{"compound": "trigonal AlAsHRb", "space_group": "P3m1, no. 156", "method": "AFQMC on cohesion (against r2SCAN)", "correction by AFQMC to the cohesive energy [eV per atom]": 0.02}
{"compound": "orthorhombic Al₄BaPt₃Zn", "space_group": "Cmcm, no. 63", "system": "pair: Al Zn", "method": "PET-MAD, in a cluster expansion on structures that the potential relaxed and DFT didn't", "disordering temperature by a learned potential's cluster expansion [K]": 351, "temperature of full disorder by a learned potential's cluster expansion [K]": 2240, "share of antisites at 1000 K by a learned potential's cluster expansion [%]": 60.9, "ordering energy by a learned potential's cluster expansion [meV per atom]": 11}
{"compound": "Pb2AlCl7", "space_group": "P31m", "method": "r2SCAN+rVV10", "net moment [μB per atom]": 0.00}
{"compound": "monoclinic MnO₅PV", "space_group": "C2/c, no. 15", "method": "r2SCAN+rVV10", "spin polarisation of a current along its best direction [%]": 0.0, "largest altermagnetic splitting [eV]": 0.00, "mean altermagnetic splitting [eV]": 0.000, "lead of the best altermagnetic order over the best other [meV per magnetic atom]": -34.5}
{"compound": "Li13Ni2N5", "space_group": "P-3m1", "method": "r2SCAN", "density [g/cm³]": 2.14, "energy above competing phases [meV/atom]": -8, "cohesive energy [eV/atom]": 3.12}
{"compound": "CsNaRuO3", "space_group": "Cmcm", "method": "r2SCAN", "volume [Å³ per atom]": 16.1}
{"compound": "tetragonal KP₂Rh₂", "space_group": "I4/mmm, no. 139", "method": "r2SCAN", "net moment [μB per atom]": 0.00}
{"compound": "trigonal Au₃CsSe₂", "space_group": "P-3m1, no. 164", "method": "PBE", "net moment [μB per atom]": 0.00}
{"compound": "cubic CuGaLiNi", "space_group": "F-43m, no. 216", "method": "r2SCAN", "volume [Å³ per atom]": 11.7}
{"compound": "CdP₂Si chalcopyrite", "method": "HSE06, on r2SCAN's cells", "HSE06 gap's slope with the logarithm of the volume [eV]": 2.40, "HSE06 gap's slope with pressure [meV per GPa]": -28.9}
{"compound": "pyrite-type NiSe2", "space_group": "Pa-3", "method": "r2SCAN+rVV10", "volume [Å³ per atom]": 17.9, "experimental value": "volume = 17.65 Å³/atom (diffraction)"}
{"compound": "monoclinic ClO₂W", "space_group": "C2/m, no. 12", "method": "r2SCAN", "net moment [μB per atom]": 0.00}